First-principles data

LaS (lanthanum sulfide) [I4/mmm] by GGA-PBE => volume 25.6 Å³ per atom [expt.: LaS (Fm-3m): volume = 25.08 Å³/atom (diffraction)]